Simulation summary

Task: estimate the r2SCAN result for SrMg₄ in P4/nmm, No. 129 (no spin).
Answer: V/N 29.1 Å^3/atom
As measured, SrMg4 (P63/mmc) has a volume of 30.15 Å³/atom (diffraction).

Q: What does r2SCAN give for GaCr₂TiN₂ in P6₃/mmc, No. 194?
A: The V/N is 11.1 Å^3/atom.

Q: What does r2SCAN give for La₃Hf₄N₃ in P1, No. 1?
A: The V/N is 20.3 Å^3/atom.

Task: estimate the r2SCAN+rVV10 result for Sc2SnO5 in Cmcm.
Answer: V/N 13.3 Å^3/atom